Calculated properties

[HSE06+D3] ordered Sc2Se1.5Te1.5 (space group Cm): calculated band gap = 1.04 eV
[DFT-r2SCAN] LaAgAu2 (space group I4/mmm): calculated band gap = 0.00 eV
[DFT-HSE06] LaAuSe2 (space group C2/m), (001) plane strained biaxially by -1%: calculated band gap = 1.81 eV
[HSE06+D3] ordered InSeBr0.5I0.5 (space group Cm), lattice parameters set to In2Te2BrI values: calculated band gap = 2.41 eV
[DFT (LDA)] YbNi4Au (space group F-43m) (remark: 4f levels left out): calculated band gap = 0.00 eV
[DFT (LDA)] Na2BaSiTe4 (space group I-42m): calculated band gap = 0.98 eV
[rev-vdW-DF2] Ni3Sn (space group I4/mmm), (110) plane strained biaxially by -3%: calculated band gap = 0.00 eV [observed: unstrained Ni3Sn (P63/mmc): band gap = 0 eV (a metal, no gap)]
[DFT-r2SCAN] Ta3Nb4 (space group I4/mmm): calculated band gap = 0.00 eV
[HISS] Bi4AsPSe3S (space group Cm): calculated band gap = 0.72 eV
[PBEsol+DMFT] ZnCu3O4 (space group Pm-3m): calculated band gap = 3.25 eV
[DFT-HSE06] Y4AsP2Se (space group P2/m), (001) plane strained biaxially by +1.5%: calculated band gap = 0.00 eV
[DFT-HSE06] Li2CoSnS4 (space group I-42m): calculated band gap = 2.67 eV [observed: Li2CoSnS4 (monoclinic, Pc): band gap = 2.42 eV]
[SCAN] ordered ZnSiPSb0.5As0.5 (space group C2): calculated band gap = 1.17 eV
[rMS-RPBEl] fcc Pd: calculated band gap = 0.00 eV [observed: band gap = 0 eV (a metal, no gap)]
[rSCAN] SrZrPd2 (space group P4/mmm), (001) plane strained biaxially by -1%: calculated band gap = 0.00 eV
[GW (G0W0@HSE06)] Ba3Be3As2PH3 (space group R3): calculated band gap = 2.44 eV
[DD-r2SCANH] h-MgO (space group P6_3/mmc): calculated band gap = 6.91 eV [observed: MgO (magnesia, Fm-3m): band gap = 7.8 eV]
[DFT-r2SCAN] GeCu2O4 (space group Fddd): calculated band gap = 0.93 eV
[GW (G0W0@PBEsol)] In2BiSbS2 (space group Cm): calculated band gap = 1.30 eV
[DFT-HSE06] Al5P2AsN2 (space group I-4m2): calculated band gap = 1.83 eV
[PBEsol+D3(BJ)+SOC] NaGaTe2 (space group P-3m1): calculated band gap = 0.00 eV
[DFT-r2SCAN] Ba2WO5 (space group Pnma), ε_[001] = +3%, uniaxial: calculated band gap = 3.25 eV [observed: unstrained Ba2WO5 (Pnma): band gap = 3.9 eV (powder, UV-vis diffuse reflectance)]
[PBEsol+DMFT] RhPdAs (space group P4/nmm): calculated band gap = 0.00 eV
[DFT-HSE06] Li3TaO4 (space group C2/m), +2% biaxial (001) strain at constant perpendicular cell length: calculated band gap = 4.00 eV [observed: unstrained Li3TaO4 (alloy, Fm-3m): band gap = 4.65 eV]